First-principles data

Calculations on HgPb3Se3Te (R3m) (at 4 GPa) with r²SCAN yield a volume per atom of 26.2 Å³/atom.
With GFN1-xTB (tight binding), we obtain for GaAl2As3 (C222_1) a volume per atom of 22.4 Å³/atom.
Calculations on In4GaP5 (I-4) with PET-OMat-S (machine-learned potential) yield a volume per atom of 25.2 Å³/atom.
With GGA-PBEsol, we obtain for CdTl2SiSe4 (I-42m) a volume per atom of 26.0 Å³/atom.
Calculations on BeCdSe2 (P-4m2) (+1% biaxial strain in the (001) plane) with PET-MAD-S 1.6+D3(BJ) (machine-learned potential) yield a volume per atom of 22.3 Å³/atom.
With DFT-LDA, we obtain for SiSn (Iba2) a volume per atom of 23.4 Å³/atom.
Calculations on NbAl2C2 (R-3m) with OFR2 yield a volume per atom of 11.8 Å³/atom.
With r²SCAN, we obtain for pyrochlore scandium pyrosilicate (Fd-3m) (at 4 GPa) a volume per atom of 9.0 Å³/atom. Experiment gives Sc2Si2O7 (C2/m) at ambient pressure a volume of 11.47 Å³/atom (diffraction).
With HSE, we obtain for BaCa2Ag (P4/mmm) a volume per atom of 39.7 Å³/atom.
Calculations on W3Ru (Immm) with SevenNet-l3i5 (machine-learned potential) yield a volume per atom of 15.8 Å³/atom.
With PET-MAD-S 1.6+D3(BJ) (machine-learned potential), we obtain for Cs2KRbSe2 (P-4m2) a volume per atom of 44.7 Å³/atom.
With SevenNet-0 (machine-learned potential), we obtain for Sn5S2Te3 (Cm) (-1% biaxial strain in the (001) plane) (remark: doubtful: it relaxed to a cell whose proportions differ from the given one's by over 8%) a volume per atom of 30.1 Å³/atom.
With r²SCAN, we obtain for ReB2 (rhenium diboride) (R-3m) (-1.6% biaxial strain in the (10-10) plane) a volume per atom of 8.7 Å³/atom. In the lab, unstrained ReB2 (P63/mmc) shows a volume of 9.08 Å³/atom (diffraction).
Calculations on In3GaAs3Sb (Pm) (-0.75% uniaxial strain along [001]) with PET-OMat-S (machine-learned potential) yield a volume per atom of 29.7 Å³/atom.
With DFT-LDA, we obtain for Mg2Pb2SnS5 (R3m) (at 3 GPa) a volume per atom of 21.0 Å³/atom.
With HSE, we obtain for InGaSeS (Pm) (remark: doubtful: the cell may not be fully relaxed) a volume per atom of 30.3 Å³/atom.
Calculations on SnGe5Se5Te (P3m1) (at 0.5 GPa) with GGA-PBEsol yield a volume per atom of 23.1 Å³/atom.
With mBEEF, we obtain for GePb4C4Sn (I-4) a volume per atom of 20.2 Å³/atom.
With MACE-MPA-0 (machine-learned potential), we obtain for K3AgBr2 (I4/mmm) a volume per atom of 39.4 Å³/atom.
With DFT-LDA, we obtain for Y2PtAg (Fm-3m) a volume per atom of 20.9 Å³/atom.
With r2SCAN+D3(BJ), we obtain for Ga7AlS8 (P3m1) a volume per atom of 21.5 Å³/atom.
With r2SCAN+rVV10, we obtain for Pd3Cu (P6_3/mmc) a volume per atom of 14.0 Å³/atom.
Calculations on GeSi10C (P3m1) (-2% biaxial strain in the (0001) plane) with r²SCAN yield a volume per atom of 18.1 Å³/atom.
With SevenNet-l3i5+D3(BJ) (machine-learned potential), we obtain for RbMgAgTe2 (I-4m2) a volume per atom of 30.7 Å³/atom.
Calculations on Pd2InTi (P4/mmm) with DFT-LDA yield a volume per atom of 15.9 Å³/atom.
With r²SCAN, we obtain for ZnSe (R3m) (-2% biaxial strain in the (0001) plane) a volume per atom of 22.1 Å³/atom. Measurements on unstrained ZnSe (F-43m) find a volume of 22.55 Å³/atom (diffraction).
With DFT-LDA, we obtain for HgF (dimercury difluoride) (I4/mmm) (remark: doubtful: it relaxed to a cell whose proportions differ from the given one's by over 8%) a volume per atom of 16.1 Å³/atom. Experimentally, it has a volume of 18.25 Å³/atom (diffraction).
With SevenNet-0 (machine-learned potential), we obtain for Rb2LiIrO6 (Fm-3m) a volume per atom of 14.5 Å³/atom.
Calculations on MgSn5 (P-62m) (+1.5% uniaxial strain along [0001]) with GGA-PBEsol yield a volume per atom of 25.5 Å³/atom.
Calculations on MgNiO2 (Pmmm) with AM05 yield a volume per atom of 9.0 Å³/atom.
With optPBE-vdW, we obtain for CaYSeS (R3m) a volume per atom of 23.6 Å³/atom.
Calculations on Mg2Co3Ga (R-3m) with SevenNet-l3i5 (machine-learned potential) yield a volume per atom of 14.0 Å³/atom.